Ce2O2Te (I4/mmm): calculated and measured properties

Lattice constant a. Calculations give 3.983 Å with DFT-PBEsol and 4.046 Å with DFT-PBE. Experiment gives 4.079 Å (powder X-ray diffraction) and 4.071 Å (diffraction).